DFT results

LiWSbO6 (Pbcn, #60); r2SCAN shifted to the HSE06 gap; a-axis refractive index at 589 nm 2.09; b-axis refractive index at 589 nm 2.02; refractive index nc at 589 nm 2.09
SnNb3S6 (P6322, #182); r2SCAN; average Bader volume per Sn atom 24.1 Å3; average Bader volume per Nb atom 13.1 Å3; average Bader volume per S atom 24.6 Å3
Ca2CoC (I-42d, #122); r2SCAN (remark: With all its spins parallel, the crystal lies 90 meV per spin above this order in r2SCAN, which is far less than in the model. So its spins don't follow the model, and none of these values can be relied on); Weiss temperature θW -698 K
Li2AgReCl8 (P2/m, #10); r2SCAN+rVV10; formation energy relative to the convex hull 26 meV per atom; cohesive energy per atom 3.30 eV/atom; mass per unit volume 3.77 g/cm3; heat of formation with spin-orbit effects included -1.223 eV/atom
ScTa2Fe9 (R-3m, #166); r2SCAN; average Bader volume per Sc atom 10.8 Å3; average Bader volume per Ta atom 15.7 Å3; average Bader volume per Fe atom 13.3 Å3
Rb2AcUS4 (P2/m, #10); r2SCAN+rVV10; valence band edge splitting ΔEv between spin channels 2.73 eV; spin splitting between the conduction band edges 0.25 eV
Cr2TiO8 (C2/c, #15); r2SCAN+rVV10; conduction-band effective mass at 7° from the normal to the (001) plane 3.5 m0; effective mass of electrons at an angle of 7° to the crystallographic a axis 6.6 m0; me*[010] 11 m0
LaY4Rh5 (P4/mmm); r2SCAN; La 5d partial density of states at the Fermi level per eV per La atom 0.45; La 4f partial density of states at the Fermi level per eV per La atom 0.058; Y 4d partial density of states at the Fermi level per eV per Y atom 0.28; Rh 4d partial density of states at the Fermi level per eV per Rh atom 0.42
cesium cyanate (Ima2, #46); r2SCAN; E_form -1.09 eV/atom
CsNa3TiO4 (P-1); r2SCAN; bulk modulus 48 GPa
Mn2RhSe4 (Cm, #8); r2SCAN; bulk modulus 59 GPa
CsSr2TaO5 (Immm); r2SCAN; calculated Eg^dir (with SOC) 3.91 eV
C10H9ClN2O (P-1, #2); r2SCAN+rVV10; mean atomic volume 9.6 A^3/atom; vs expt.: volume 10.47 Å³/atom (294 K, diffraction)
CoNbO4 (C2/m, #12); r2SCAN+U; rate of change of the band gap with pressure 2.0 meV/GPa; calculated band gap volume deformation potential -0.39 eV; calculated direct-gap volume deformation potential aV -0.39 eV; bulk modulus 193 GPa
NiRhSi (Pnma, #62); r2SCAN; worst-axis ρ0λ 22.0 ×10⁻¹⁶ Ω m²
RbHgIrCl6 (P312, #149); r2SCAN+rVV10 shifted to the HSE06 gap; refractive index for 589 nm light polarised normal to the c axis 2.00; refractive index nc at 589 nm 1.85